| crystal | space group | system | measured | theory | remark | result |
|---|---|---|---|---|---|---|
| SiSe₂ | Ibam | - | formation enthalpy = -0.61 eV/atom (298 K, thermochemical tables) | r2SCAN | - | heat of formation -0.52 eV per atom |
| Hf2NbFe8Al | P3m1 | - | - | r2SCAN | - | shear modulus μ 87 GPa; Young's modulus E 218 GPa |
| Mn₂FeB₂ | P4/mbm | - | - | r²SCAN+DMFT at 600 K with a fixed double counting, paramagnetic | - | DMFT bandgap Eg in the PM phase 0.0 eV; maximum instantaneous local moment along a single axis (DMFT) 2.12 μ_B; DMFT persistent local moment 0.99 μ_B |
| Ba₃SiO₅ | I4/mcm | - | - | r2SCAN | - | shear modulus μ 40 GPa; Young's modulus E 103 GPa |
| ErCr₄Al₈ | I4/mmm | - | - | r2SCAN | - | shear modulus μ 87 GPa; Young's modulus E 202 GPa |
| LiTiO₂(001) surface | I4₁/amd | - | - | r2SCAN | - | work function Φ 2.27 eV |
| CaPd₃P₂(001) surface | C2/m | - | - | r2SCAN | - | surface energy σ 1.07 J m⁻² |
| Zr₂CuAs | P2₁/m | - | - | r2SCAN | - | crystal density 7.39 g/cm^3; energy above the lowest-energy combination of other phases 17 meV per atom; crystal binding energy relative to isolated atoms 5.34 eV per atom; DOS(EF) 0.66 per eV per atom |
| A15 V3Ge | Pm-3n | (110) surface | - | r2SCAN | - | surface energy σ 2.37 J m⁻² |
| TiAsTe | Immm | - | - | revTPSS | - | shear modulus μ 74.8 GPa; Young's modulus E 176 GPa |
| BaMg₄Si₃ | P4/mmm | - | volume = 22.90 Å³/atom (293 K, diffraction) | r2SCAN | - | atomic volume 22.9 Å³/atom |
| γ-Ca₂SiO₄ | Pnma | - | - | diffusion Monte Carlo on cohesion (with LDA's fixed nodes) | - | atomisation energy per atom calculated with diffusion QMC 6.15 eV per atom |
| ScInS₃ | Cmc2₁ | - | - | AMSET (on r²SCAN's bands) | - | electron mobility (μe) of the cell's absorber 17.1 cm² V⁻¹ s⁻¹; hole mobility in the cell 34.6 cm² V⁻¹ s⁻¹ |
| Y2Ru2O7 | Fd-3m | (210) surface | - | r2SCAN | may be polar | surface energy σ 1.83 J m⁻² |
| Bi₄O₇ | P1̄ | - | band gap = 1.89 eV (optical gap quoted from earlier work) | r²SCAN+rVV10 | - | calculated energy band gap 1.51 eV |
| Al₄SnO₇ | Pmn2₁ | - | - | r2SCAN | - | crystal density 3.46 g/cm^3; crystal binding energy relative to isolated atoms 6.01 eV per atom |